DFT results

ZrAuAl in F-43m; PET-MAD-S 1.6 (machine-learned potential); formation energy: -0.60 eV/atom
TaWMo2S8 in P3m1, (0001) in-plane biaxial strain of +1%; HISS; calculated band gap: 0.00 eV
Co2AlGe2 in P-3m1, +2% biaxial strain parallel to (0001), zero out-of-plane strain; HSE06 (remark: without LO-TO splitting); highest zone-center phonon: 328 cm-1
B2 VRu in Pm-3m; HSE06; formation energy: -0.34 eV/atom
RbKAu2SeS in Amm2, (001) in-plane biaxial strain of +0.5%; PET-MAD-S 1.6 (machine-learned potential); energy relative to the unstrained cell: 0.134 meV/atom; mean in-plane stress, positive in tension: 0.140 GPa
ScNiSn in P6_3mc; TPSS; density of states within about 0.2 eV of the Fermi level: 0.765 states/eV per atom
MgAgAlTe3 in Cm; r²SCAN; volume: 31.8 Å³/atom
GaAl2P2N in Imm2; PBEsol; formation energy: -0.50 eV/atom
Ti2WAl3 in P2/m; HISS; density of states within about 0.4 eV of the Fermi level: 0.445 states/eV per atom
Sr2Ru2NiIrAs4 in C222, -2.4% biaxial strain in the (010) plane; r²SCAN; lattice constant a: 5.577 Å; lattice constant b: 12.42 Å; lattice constant c: 5.583 Å; density: 7.966 g/cm³; mean distance to the nearest neighbour: 2.564 Å; shortest distance from Ru to its first shell of neighbours: 2.402 Å
Cs2ZnF5 in P4/mmm; r²SCAN; lattice constant a: 6.427 Å; lattice constant c: 4.135 Å; density: 4.144 g/cm³; mean distance to the nearest neighbour: 2.216 Å; mean distance from F to its nearest neighbour: 1.929 Å
A7 elemental antimony, +3.38% shear, axes [1-100] and [0001]; r²SCAN; mean distance to the nearest neighbour: 2.911 Å; shortest distance from Sb to its first shell of neighbours: 2.911 Å; longest distance from Sb to its first shell of neighbours: 2.926 Å
Hf4PtPd in P4/mmm, under uniaxial strain of +2.4% in the [001] direction, other dimensions fixed; LDA; density of states within about 0.2 eV of the Fermi level: 0.612 states/eV per atom
GaAl4N2P3 in I-4m2, +1.6% biaxial strain parallel to (001), zero out-of-plane strain; r²SCAN (remark: without LO-TO splitting); highest zone-center phonon: 593 cm-1
SrAu4P2 in R-3m; HSE06; volume: 19.9 Å³/atom
Rb2LuGaBr6 in R-3; r²SCAN (remark: without LO-TO splitting); highest zone-center phonon: 172 cm-1
chalcopyrite CuGaS2 in I-42d, -3% uniaxial strain along [110]; r²SCAN; energy relative to the unstrained cell: 5.777 meV/atom; uniaxial stress, positive in tension: -3.315 GPa
W2ZrTiN4 in P3m1; PET-OMAD-S (machine-learned potential); bulk modulus: 290 GPa
L12 TiCo3, (110) in-plane biaxial strain of +2.4%; MS-B86bl (remark: doubtful); density of states within about 0.2 eV of the Fermi level: 0.748 states/eV per atom; mean Fermi velocity: 2.732 10⁵ m/s; spin polarisation near the Fermi level: -92.00 %; largest spin moment on one atom: 1.305 μB; energy relative to the unstrained cell: 12.30 meV/atom; mean in-plane stress, positive in tension: 7.632 GPa
HgGaBr4 in P-1, P = 6 GPa; PET-MAD-S 1.6+D3(BJ) (machine-learned potential); lowest optical phonon at the zone centre (negative if imaginary): 27.00 cm⁻¹
C40 chromium disilicide in P6_222, P = 5 GPa; PET-OMat-S (machine-learned potential); volume: 11.6 Å³/atom [observed: CrSi2 (P6422) at ambient pressure: volume 12.02 Å³/atom (diffraction)]
Mg3AgCu2 in P4/mmm; PBEsol; volume: 15.9 Å³/atom
IrN2 in P21/c, +1.5% uniaxial strain along [100]; B3LYP+SOC; lowest optical phonon at the zone centre (negative if imaginary): 172.1 cm⁻¹
NbRuIr in P6_3/mmc; PBEsol; resistivity times mean free path, ρλ (in the basal plane): 14.16 10⁻¹⁶ Ω m²; resistivity times mean free path, ρλ (along c): 11.92 10⁻¹⁶ Ω m²; Poisson's ratio (Hill average): 0.343; longitudinal speed of sound in a polycrystal: 5.472 km/s; transverse speed of sound in a polycrystal: 2.677 km/s; elastic Debye temperature: 362.2 K